First-principles data

In the lab, ScN (Fm-3m) shows a highest zone-centre phonon of 340.7 cm⁻¹ (film, spectroscopic ellipsometry). PET-OMat-S (machine-learned potential) predicts that ScN in Fm-3m (at 9 GPa) (remark: without LO-TO splitting) has a top zone-centre optical mode of 316 cm^-1. optB88-vdW predicts that TiCo2Ni in P4/mmm, #123 (cell parameters taken from FeCo2Ni) has a magnetic moment per atom of 0.33 μB/atom. PW91 gives PdIn in Pm-3m a density of electronic states g(E) within roughly 0.2 eV on either side of the Fermi level of 0.389 states/eV per atom and a Fermi velocity averaged over the Fermi surface of 9.386 10⁵ m/s. DFT (LDA) gives lithium bismuthate in R-3c, #167 (cell parameters taken from LiNbO3) (remark: doubtful) a m_h* (harmonic average over directions) of 0.906 m_0. SevenNet-0 (machine-learned potential) gives gray antimony (Sb) (-1% (0001) biaxial strain) a strain energy of 1.225 meV/atom and a half-trace of the in-plane stress tensor (compression negative) of -0.620 GPa. DFT-PBEsol gives Mg2SnS3 in P-3m1, #164 a C13 of 50.16 GPa, a C33 of 126.5 GPa, a C44 of 47.97 GPa, a polycrystalline Poisson's ratio ν (Hill average) of 0.266, a longitudinal wave velocity of the polycrystalline aggregate of 5.790 km s⁻¹ and a shear sound speed (polycrystalline) of 3.271 km s⁻¹. LAK predicts that MgPt3O6 in Cmmm, #65 (remark: doubtful: it includes the strain energy of another functional's geometry) has a formation energy from the elements of -1.25 eV/atom. SevenNet-0 (machine-learned potential) predicts that MgB2TiO6 in R-3, #148 (+0.8% (11-20) biaxial strain) has a strain energy of 0.916 meV/atom and a half-trace of the in-plane stress tensor (compression negative) of 1.924 GPa. MACE-MPA-0 (machine-learned potential) gives ordered PbHf0.5Ti0.5O3 in P4mm, #99 (initial space group Cm) a V/N of 14.0 Å3/atom. DFT (LDA) gives NbHfS4 in P-3m1, #164 a formation energy from the elements of -1.61 eV/atom. When PdO (P42/mmc) is measured, a = 3.036, c = 5.327 Å (0% H2O end of hydrated oxide series, X-ray diffraction) and the density is 8.31 g/cm³. DFT-PBEsol gives tetragonal PdO in P42/mmc an a-axis lattice constant of 3.033 Å, a c of 5.341 Å, a density of 8.273 g/cm³ and a mean nearest-neighbour distance of 2.021 Å. MEAM (force field) predicts that Ni3Al4 in Cm, #8 (remark: doubtful: it relaxed to a cell whose proportions differ from the given one's by over 8%) has a wavenumber of the lowest-lying optical phonon at the Brillouin zone centre (negative if imaginary) of 107.3 cm^-1. GFN1-xTB (tight binding) predicts that Co3NiSi4 in R3 (-1.5% uniaxial strain along [1-100]) has a V/N of 11.6 Å3/atom. DFT (r2SCAN) predicts that tetragonal tungsten disilicide (-1.6% (001) biaxial strain) has a density of electronic states g(E) within roughly 0.2 eV on either side of the Fermi level of 0.074 states/eV per atom. As measured, HfO2 (tetragonal, P42/nmc) has a density of 10.01 g/cm³ (high-temperature phase). DFT-PBEsol predicts that t-hafnia has a density of 10.67 g/cm³, a mean nearest-neighbour distance of 2.075 Å, an a-axis lattice constant of 3.570 Å, a c of 5.141 Å and a minimum Hf–neighbor distance d_min of 2.075 Å. PBE+U predicts that RbLiMnO3 in Cmcm has a formation energy from the elements of -1.90 eV/atom. Measurements on ZrS2 (P-3m1) find a band gap of 1.68 eV (n-type). GW (G0W0@PBE) gives zirconium(IV) sulfide in P-3m1, #164 (-1.5% (0001) biaxial strain) a calculated bandgap of 1.38 eV. DFT-PBEsol predicts that Li2AgHF2 in P-3m1, #164 (+1.5% (0001) biaxial strain) has an ε_zz (z normal to the (0001) plane) of -0.790 %. DFT (r2SCAN) predicts that Co4Al3Fe in Im-3m, #229 has a V/N of 11.3 Å3/atom. DFT (r2SCAN) gives Al7PAs6 in R3, #146 a formation energy from the elements of -0.65 eV/atom. DFT (LDA) gives HfCrSb2 in P-3m1 (-1% biaxial strain in the (0001) plane) a V/N of 21.0 Å3/atom. DFT-PBEsol predicts that TiCu3O4 in P2/m (at 1.5 GPa) has a V/N of 11.1 Å3/atom. PET-OMAD-S (machine-learned potential) predicts that a 2D slab of ordered W0.5Mo0.5S1.5Se0.5 (in-plane uniaxial ε = -1.6%, ⊥ shortest lattice translation) has a strain energy of 2.851 meV/atom and a uniaxial stress as force per unit width (positive for tension) of -1.975 N/m. DFT (r2SCAN) predicts that nickel metaphosphate in P-1, #2 (remark: doubtful: it includes the strain energy of another functional's geometry) has a formation energy from the elements of -2.00 eV/atom. DFT-PBEsol predicts that ordered In0.2Ga0.2Al0.6P in Imm2, #44 (+2.4% (010) biaxial strain) has an a-axis lattice constant of 4.012 Å, a cell length b of 3.867 Å, a c of 28.40 Å, a density of 3.169 g/cm³, a mean nearest-neighbour distance of 2.404 Å and a shortest bond length from In to its first coordination sphere of 2.531 Å. DFT (r2SCAN) predicts that RhCo in R-3m, #166 (at 12 GPa) has a density of electronic states g(E) within roughly 0.2 eV on either side of the Fermi level of 1.030 states/eV per atom, a Fermi velocity averaged over the Fermi surface of 4.222 10⁵ m/s, a spin polarization ratio near the Fermi energy of -58.24 % and a max. atomic spin moment m_s of 2.068 μ_B. DFT-PBEsol predicts that Y4S5O in Cm (on the lattice of La4S5O) has a calculated lowest direct band-gap energy E_dir of 2.183 eV. DFT (LDA) predicts that ZrScPb2 in Pmmm, #47 has a density of 10.10 g/cm³, a mean nearest-neighbour distance of 3.006 Å, an a-axis lattice constant of 4.203 Å, a cell length b of 4.299 Å, a c of 5.012 Å and a mean Sc-site bond distance (CN = 12) of 3.193 Å. In the lab, TiN (Fm-3m) shows a formation enthalpy of -337.86 kJ/mol (298 K). PW91 predicts that rock-salt TiN in Fm-3m has a formation energy from the elements of -1.77 eV/atom. DFT-PBEsol predicts that a 2D slab of TiSn2S3Se3 (+1% uniaxial strain along the shortest lattice vector) (remark: doubtful) has an E_vac − E_F of 5.94 eV. LDA (VWN) gives SnSrTi2O6 in P4/mmm, #123 (remark: doubtful) a CBM effective mass of 0.61 m_0. DFT (r2SCAN) gives In5AlN6 in Pmm2, #25 a formation energy from the elements of -0.30 eV/atom.